Calculated properties

Ca$_{2}$Rh$_{3}$Co$_{2}$B$_{4}$ (Fmmm, #69) was studied in PBE, where its cell length a equals 5.320 Å, its cell length b equals 9.781 Å and its lattice parameter c equals 10.86 Å.

An isolated sheet of moly disulfide (MoS$_{2}$) (+2% uniaxial strain along a shortest lattice vector, other dimensions held) was studied in PBE, where its minimum optical phonon frequency ω$_{min}$ at the Γ point (imaginary modes negative) equals 272.0 cm-1.

Within LDA, ordered In$_{0.2}$Ga$_{0.8}$Sb (R3m, #160) (-0.5% uniaxial strain along [0001]) is found to have an E(ε) − E(0) of 0.221 meV/atom and a tension-positive uniaxial stress of -0.476 GPa.

Within PBE, AgCuAl$_{2}$ (P2/m, #10) (+1.2% biaxial strain in the (001) plane) is found to have a minimum optical phonon frequency ω$_{min}$ at the Γ point (imaginary modes negative) of 95.49 cm-1.

BaAl$_{2}$HfO$_{6}$ (P4/mmm, #123) was studied in r2SCAN+rVV10, where its CBM effective mass equals 0.57 m_0.

Within PET-OMat-S (machine-learned potential), VSeTe (P-6m2, #187) (P-6m2 order with 5% unlike pairs) (remark: doubtful: it includes the strain energy of another functional's geometry) is found to have a formation energy per atom of -0.47 eV atom⁻¹.

Within mBJ, ordered Sc$_{0.5}$In$_{0.375}$Ga$_{0.125}$N (Pm, #6) is found to have a hole conductivity effective mass (directional harmonic mean) of 0.585 m_0.

Within PET-OMat-S (machine-learned potential), zinc-blende cadmium monosulfide (-1% biaxial strain in the (001) plane) is found to have an E(ε) − E(0) of 0.841 meV/atom and a mean in-plane normal stress in the tension-positive convention of -0.516 GPa.

TiTaSi$_{2}$ (P-6m2, #187) (+2.25% shear strain between [11-20] and [0001]) was studied in r2SCAN, where its avg. NN distance r$_{NN}$ equals 2.635 Å, its minimum first-shell distance around Ta equals 2.672 Å and its maximum first-shell bond length around tantalum equals 2.929 Å.

Within LDA, β-Sb2Te3 (C2/m) (at 2 GPa) is found to have a theoretical bandgap of 0.00 eV. In the lab, Sb2Te3 (rhombohedral, R-3m) at ambient pressure shows a band gap of 0.3 eV.

Within PBE, wurtzite gallium monophosphide (-1.5% biaxial strain in the (0001) plane) is found to have an ε$_{⊥}$ (normal to the (0001) plane) of 0.541 %.

InTe (Fm-3m) was studied in PBE, where its bulk modulus equals 40 GPa. In the lab, InTe (Fm-3m) shows a bulk modulus of 69.7 GPa (6-coordinate).

NiFe (R-3m, #166) was studied in PBEsol, where its formation energy per atom equals 0.02 eV atom⁻¹.

MnFePtNi (Pmm2, #25) was studied in PBE (remark: doubtful), where its average DOS within approximately ±0.4 eV of the Fermi level equals 0.961 states/eV per atom and its max. atomic spin moment m$_{s}$ equals 3.454 μB.

Within PBE+D3(BJ), HgZnSeTe (R3m) is found to have a volume per atom of 29.0 Å³ per atom.

Ta$_{3}$AlC$_{2}$ MAX phase (+2% biaxial strain in the (0001) plane) was studied in r2SCAN, where its average DOS within approximately ±0.4 eV of the Fermi level equals 0.242 states/eV per atom.

Within HSE06, cubic strontium titanium trioxide (+1.6% biaxial strain in the (001) plane) is found to have a theoretical direct band gap of 3.556 eV. Measurements on unstrained SrTiO3 (Pm-3m) find a smallest direct gap of 3.85 eV (spectroscopic ellipsometry at room temperature).

Within PBEsol, CuNiMn$_{4}$O$_{8}$ (F-43m, #216) is found to have a volume per atom of 9.6 Å³ per atom.

ordered Zr$_{0.5}$Ti$_{0.5}$Si (Pmc2$_{1}$, #26) (+1% uniaxial strain along [001]) was studied in PBEsol, where its average DOS within approximately ±0.2 eV of the Fermi level equals 0.299 states/eV per atom, its E(ε) − E(0) equals 0.833 meV/atom and its tension-positive uniaxial stress equals 1.721 GPa.

GaSc3N4 (I4/mmm) was studied in PBE, where its volume per atom equals 11.2 Å³ per atom.

Within r2SCAN, ordered Cd$_{0.5}$Zn$_{0.5}$Te (Cm, #8) (+3% biaxial strain in the (001) plane) (remark: doubtful) is found to have an E(ε) − E(0) of 10.56 meV/atom.

Within HSE06@PBE, InGaAl4N6 (Cm) (-1.6% biaxial strain in the (100) plane) is found to have a theoretical bandgap of 3.74 eV.

Within MACE-MPA-0 (machine-learned potential), Hg6S5Se (P3m1) is found to have a volume per atom of 27.8 Å³ per atom.

sodium metaniobate (NaNbO$_{3}$) (R3m, #160) (+0.8% biaxial strain in the (0001) plane) was studied in PBE0, where its theoretical direct band gap equals 5.615 eV. In experiments on unstrained NaNbO3 (Pbcm), the smallest direct gap is 4.45 eV (295 K, spectroscopic ellipsometry).

TiMoAl$_{2}$ (Pmmm, #47) (at 3 GPa) was studied in AM05, where its average DOS within approximately ±0.2 eV of the Fermi level equals 0.558 states/eV per atom.

ordered CdSe$_{0.4}$Te$_{0.6}$ (R-3m, #166) was studied in PBE, where its average DOS within approximately ±0.2 eV of the Fermi level equals 0.298 states/eV per atom.

cubic lead hafnium oxide (Pm-3m, #221) was studied in PBEsol, where its volume per atom equals 13.9 Å³ per atom. Measurements on PbHfO3 (Pbam) find a volume of 14.12 Å³/atom (diffraction).

high-temperature tetragonal niobyl phosphate (-2% biaxial strain in the (001) plane) was studied in PBE, where its theoretical direct band gap equals 3.691 eV.

GeSiN$_{2}$O (P2$_{1}$, #4) (+1.5% biaxial strain in the (010) plane, other dimensions held) was studied in PBEsol, where its theoretical direct band gap equals 3.540 eV.

VFe$_{2}$Sn (I4/mmm, #139) (+0.5% biaxial strain in the (100) plane) was studied in PBE, where its average DOS within approximately ±0.4 eV of the Fermi level equals 0.767 states/eV per atom, its max. atomic spin moment m$_{s}$ equals 1.480 μB, its E(ε) − E(0) equals 0.563 meV/atom and its mean in-plane normal stress in the tension-positive convention equals 1.462 GPa.

Within r2SCAN, ordered Hf$_{0.5}$Zr$_{0.5}$O$_{2}$ (P-4m2, #115) is found to have a theoretical direct band gap of 4.789 eV.

ordered Sb$_{0.5}$P$_{1.5}$Al (P3m1, #156) was studied in HSE06, where its theoretical bandgap equals 0.00 eV.